Pt2FeGe (Fmmm) / hybrid DFT (HSE06) / calculated band gap 0.0 eV
Y3Ir2In4 (P-6) / DFT (r2SCAN) / field gradient Vzz (Y) 2.54 ×10²¹ V/m² / field gradient's asymmetry (Y) 0.17
Y5Ir2Ag2 (Cmce) / DFT (r2SCAN) / wavelength (dip in reflectance) 400 nm / reflectance (dip in reflectance) 41 %
TaNbSn (I4mm) / DFT (r2SCAN) / resistivity times mean free path along worst axis 19.5 ×10⁻¹⁶ Ω m²
Zr4ZnSi (P4/mcc) / DFT (r2SCAN) / volume 20 Å³/atom
Ni4Rh5 (I4/mmm) / DFT (r2SCAN) / resistivity times mean free path along worst axis 8.39 ×10⁻¹⁶ Ω m² / spin polarisation of current 18 %
K4H2S (I41/amd) / hybrid DFT (HSE06) / calculated least direct gap 4.35 eV / calculated band gap with spin-orbit coupling 4.34 eV
TaNb12Sn3 (Pmmm) / DFT (r2SCAN) / states at the Fermi level 1.02 per eV per atom
Sr4CdF10 (I4/m) / DFT (r2SCAN) / volume 16 Å³/atom
TiNi (P-3) / DFT (r2SCAN) / volume 13 Å³/atom; vs measured: volume 13.66 Å³/atom (diffraction)
SrPtZn11 (C2/m) / DFT (r2SCAN) / plasma frequency 5.30 eV / rms Fermi velocity 7.20 ×10⁵ m/s / resistivity times mean free path 13.6 ×10⁻¹⁶ Ω m² / lowest plasma frequency 4.47 eV / highest plasma frequency 6.26 eV / resistivity times mean free path along best axis 10.5 ×10⁻¹⁶ Ω m²
Co3Ni6Pt (P21/m) / DFT (r2SCAN) / volume 11 Å³/atom
Pm4N2S3 (C2/m) / r2SCAN shifted to the HSE06 gap / refractive index at long wavelengths 2.44 / electronic permittivity 5.98 / refractive index at 589 nm 2.62 / birefringence at long wavelengths 0.044 / birefringence at 589 nm 0.035 / onset of direct absorption at 1 per μm 2.97 eV
Y4AgBiS8 (R3m) / r2SCAN+rVV10 / hole mass (in the ab plane) 3.0 m_e / hole mass (along c) 0.44 m_e
Ba3Au8Ga3 (C2/m) / DFT (r2SCAN) / mean Bader charge (Ba) 1.36 e / mean Bader charge (Au) -0.69 e / mean Bader charge (Ga) 0.48 e
La2Ru2Ir3B4 (Fmmm) / DFT (r2SCAN) / interband ε2 (0.5 eV) 35 / interband ε2 (0.75 eV) 27 / interband ε2 (1 eV) 33 / interband ε2 (1.25 eV) 24 / interband ε2 (1.5 eV) 18 / interband ε2 (2 eV) 18